Simulation summary

[r²SCAN] CaF2 (No. 62): average high-frequency dielectric constant = 2.332, direction-averaged n(0) = 1.527; vs lab value: CaF2 (Fm-3m): refractive index 1.434 (at 589 nm); CaF2 (fluorite, Fm-3m): electronic permittivity 2.06 (at optical frequencies)
[PET-OMAD-S (machine-learned potential)] W3Ti2 (I4/mmm): formation enthalpy = 0.0 eV per atom